Simulation summary

Within B3LYP, paraguanajuatite (bismuth selenide) (remark: it relaxed far from the starting structure) is found to have a mean atomic volume of 44.8 Å³/atom. When it is measured, the volume is 28.38 Å³/atom (diffraction).